compound & space group & system & measured & theory & remark & result \\
\hline
Cu$_{2}$SiO$_{3}$ & Cmc2$_{1}$ & +0.8% (100) biaxial strain & - & CAM-B3LYP & - & theoretical band gap 5.98 eV \\
NiAgCu3 & Imm2 & +1.5% biaxial strain in the (001) plane & - & r²SCAN+rVV10 & - & theoretical band gap 0.00 eV \\
3R-WS2 & R3m & +2.4% uniaxial strain along [11-20] & unstrained WS2 (R3m): volume 17.74 Å³/atom (diffraction) & GFN1-xTB (tight binding) & doubtful: it relaxed to a cell whose proportions differ from the given one's by over 8% & volume 17.2 Å³/atom \\
BaPd3Ga2 & P6/mmm & - & - & MACE-MPA-0 (machine-learned potential) & - & lowest optical phonon at the zone centre (negative if imaginary) 38.86 cm⁻¹ \\
BaSr$_{2}$MgSi$_{2}$O$_{8}$ & P$\bar{3}$m1 & using the BaCa$_{2}$MgSi$_{2}$O$_{8}$ cell parameters & - & hybrid DFT (HSE06) & - & lowest optical phonon at the zone centre (negative if imaginary) 73.25 cm⁻¹ \\
ZrWPtS$_{6}$ & P3m1 & - & - & DFT (LDA) & doubtful: it includes the strain energy of another functional's geometry & formation energy -0.92 eV/atom \\
NaNbOCl$_{4}$ & C2 & - & - & r²SCAN+D3(BJ) & - & formation energy -1.99 eV/atom \\
Ba$_{2}$LuSbO$_{6}$ & Fm$\bar{3}$m & - & - & DFT (r2SCAN) & without LO-TO splitting & highest zone-center phonon frequency 757 cm-1 \\
WV2 & Fd-3m & - & - & DFT (LDA) & - & density of states within about 0.2 eV of the Fermi level 0.536 states/eV per atom \\
HfMo$_{2}$Si$_{2}$C$_{5}$ & P3m1 & - & - & DFT (r2SCAN) & - & volume 12.3 Å³/atom \\
AuCd-type MoPt & - & -1.6% (010) biaxial strain & - & hybrid DFT (HSE06) & without LO-TO splitting & highest zone-center phonon frequency 245 cm-1 \\
Sr5Se4Te & I4/m & - & - & DFT-PBEsol & - & mean electronic relative permittivity 5.580; long-wavelength refractive index (mean over directions) 2.362; birefringence (extraordinary less ordinary index) -0.001 \\
A15 trichromium silicide & - & -1% (111) biaxial strain & - & hybrid DFT (HSE06) & without LO-TO splitting & highest zone-center phonon frequency 452 cm-1 \\
Cs3KRb2Au3I3 & Cm & - & - & MS-B86bl & doubtful & hole mass (harmonic mean over directions) 8.248 m_e \\
Ti2Ni & I4/mmm & on the lattice of Ti2Pd & - & DFT (r2SCAN) & - & lowest optical phonon at the zone centre (negative if imaginary) 139.6 cm⁻¹ \\
LuAu$_{2}$AgGa$_{2}$ & P$\bar{3}$m1 & - & - & hybrid DFT (HSE06) & doubtful: it includes the strain energy of another functional's geometry & formation energy -0.49 eV/atom \\